Computed values

Within LAK, Ru4Pb3Si (R3) is found to have an energy of formation of 0.3 eV/atom.

monoclinic Ga6N5P (Cm) (uniaxial ε_[010] = +4.5%, ε_⊥ = 0) was studied in GFN1-xTB (tight binding), where its energy relative to the unstrained cell equals 13.35 meV/atom and its uniaxial stress, positive in tension equals 6.276 GPa.

orthorhombic Na2TaNbO6 (Amm2) was studied in r²SCAN+rVV10, where its theoretical band gap equals 2.7 eV.

hexagonal Lu9W4Mn (P63/mmc) was studied in PBE, where its net moment equals 0.0 μB/atom.

Within GFN1-xTB (tight binding), orthorhombic SiGe (Amm2) ((100) plane strained biaxially by +1.2%) (remark: without LO-TO splitting) is found to have a top optical phonon of 386 cm-1. When Si0.5Ge0.5 (diamond-type random alloy, Fd-3m) is measured, the highest zone-centre phonon is 490 cm⁻¹ (film, 300 K, Raman scattering).

Within LDA, orthorhombic W3C (Pnma) is found to have a volume of 13 Å³/atom.

Within PBE, cubic VNbC2 (Fd-3m) is found to have a density of 6.857 g/cm³, a mean distance to the nearest neighbour of 2.145 Å and a lattice constant a of 8.664 Å.

rhombohedral CaCdF4 (R-3m) ((10-10) plane strained biaxially by +0.75%) was studied in PBE (remark: doubtful), where its hole mass (harmonic mean over directions) equals 4.029 m_e.

tetragonal GeSc2Se2Te2 (I-4m2) ((001) plane strained biaxially by +0.8%) was studied in PBEsol (remark: doubtful: the gap is so narrow that the bands may be crossed or inverted), where its theoretical band gap equals 0.1 eV.

Within PBE, rhombohedral PbSi5N8 (R-3m) is found to have a volume of 10 Å³/atom.

Within LDA (VWN), orthorhombic HfTiSi2 (Cmmm) is found to have a density of states within about 0.2 eV of the Fermi level of 0.541 states/eV per atom.

Within PBEsol, tetragonal Ti3Ta2Al11 (P4mm) is found to have a theoretical band gap of 0.0 eV.

CaMoO2S (P4/mmm) was studied in PBEsol, where its density equals 4.470 g/cm³, its mean distance to the nearest neighbour equals 2.208 Å, its lattice constant a equals 3.888 Å, its lattice constant c equals 4.917 Å and its mean distance from the Ca site to its 12 nearest neighbours equals 3.006 Å.

rhombohedral Zn2SnGeO6 (R3) ((0001) plane strained biaxially by -0.75%) was studied in r²SCAN, where its hole mass (harmonic mean over directions) equals 2.295 m_e.

Au3Cd (Pm-3m) (at 12 GPa) was studied in vdW-DF-C09, where its lowest optical phonon at the zone centre (negative if imaginary) equals 101.2 cm⁻¹.

Ru3Mo2NiCu2 (C222) (on the lattice of Ru3Co2NiCu2) was studied in PBE, where its density of states within about 0.2 eV of the Fermi level equals 0.873 states/eV per atom.